## ZnTiN2 (zinc titanium nitride) [P3m1]
r²SCAN results
remark: signs depend on the cell's orientation
Pockels tensor component r51: 30.0 pm/V
Pockels tensor component r22: -1.20 pm/V
Pockels tensor component r13: 0.12 pm/V
Pockels tensor component r33: 0.02 pm/V

## FePtSbO6 [P-31c], at 600 K
r²SCAN+U results
lattice contribution to the thermal conductivity: 6.4 W/(m·K)
phonon thermal conductivity of the isotopically pure crystal: 6.4 W/(m·K)
polycrystalline lattice thermal conductivity (100 nm grain size): 4.9 W/(m·K)
phononic thermal diffusivity: 1.8 mm²/s
constant-volume volumetric heat capacity ρc_v: 3.45 MJ/(m³ K)
heat-capacity-weighted anharmonic linewidth (% of frequency): 1.8

## Co7In14Zr9 [Fm-3m]
r²SCAN results
average self-force constant of Zr: 143 N/m
average self-force constant of Co: 119 N/m
average self-force constant of In: 96 N/m

## Sc2Te3 (scandium(III) telluride) [P-31c]
r²SCAN+rVV10 results
average phonon frequency of the Sc atoms: 186 cm-1
average phonon frequency of the Te atoms: 102 cm-1

## MgO3Zn2 [Cc]
r²SCAN results
Fröhlich polaron binding energy Ep (hole): 236 meV
electron Fröhlich polaron binding energy: 72 meV

## α-tin monosulfide [Pnma], T = 300 K
r²SCAN+rVV10 results
lattice contribution to the thermal conductivity: 2.6 W/(m·K)
phonon thermal conductivity of the isotopically pure crystal: 2.6 W/(m·K)
polycrystalline lattice thermal conductivity (100 nm grain size): 2.0 W/(m·K)
phononic thermal diffusivity: 1.6 mm²/s
constant-volume volumetric heat capacity ρc_v: 1.61 MJ/(m³ K)
heat-capacity-weighted anharmonic linewidth (% of frequency): 2.1
expt.: thermal conductivity 2.42 W/(m K) (single crystal, 300 K, light flash and DSC)

## TlDyTe2 [R-3m]
r²SCAN+rVV10 results
Tl root mean square displacement (1D RMSD) at 298 K: 0.150 Å
Dy root mean square displacement (1D RMSD) at 298 K: 0.100 Å
Te root mean square displacement (1D RMSD) at 298 K: 0.101 Å

## O13Sc2Zr5 [R3]
r²SCAN results
maximum e33 over all directions: 0.73 C/m²
max. longitudinal piezo coefficient d: 2.9 pC/N
highest shear-mode piezoelectric charge coefficient: 2.7 pC/N
magnitude of the hydrostatic piezoelectric strain constant: 1.8 pC/N
largest longitudinal open-circuit electric field per unit uniaxial stress: 9.4 mV m/N
largest squared electromechanical coupling coefficient for thickness vibration: 0.6 %

## Mg2O6SbSc [R3], holes
HSE06+SOC results
S (900 K, doping 1e+18 cm⁻³): 904 uV/K
S (900 K, doping 1e+19 cm⁻³): 706 uV/K
S (900 K, doping 1e+20 cm⁻³): 508 uV/K
S (900 K, doping 1e+21 cm⁻³): 310 uV/K

## CdCl2Cs2O6V2 [Cm]
r²SCAN results
remark: signs depend on the cell's orientation
clamped-ion electro-optic coefficient r51: 1.00 pm/V
clamped-ion electro-optic coefficient r13: 0.90 pm/V
clamped-ion electro-optic coefficient r33: 0.66 pm/V
clamped-ion electro-optic coefficient r21: 0.60 pm/V
clamped-ion electro-optic coefficient r42: 0.93 pm/V
clamped-ion electro-optic coefficient r62: 0.59 pm/V

## Ba3F16Mg4Sr [Cm], holes
HSE06+SOC results
remark: The holes are so heavy that they may hop rather than move in bands, which the calculation assumes
S (900 K, doping 1e+18 cm⁻³): 846 uV/K
S (900 K, doping 1e+19 cm⁻³): 648 uV/K
S (900 K, doping 1e+20 cm⁻³): 450 uV/K
S (900 K, doping 1e+21 cm⁻³): 255 uV/K

## MgNa4Se6Si2 [C2]
r²SCAN results
remark: signs depend on the cell's orientation
piezoelectric polarisation per unit strain, e14: 0.00 C/m²
piezoelectric polarisation per unit strain, e16: 0.06 C/m²
piezoelectric polarisation per unit strain, e21: -0.02 C/m²
piezoelectric polarisation per unit strain, e22: 0.03 C/m²
piezoelectric polarisation per unit strain, e23: -0.04 C/m²
piezoelectric polarisation per unit strain, e25: -0.02 C/m²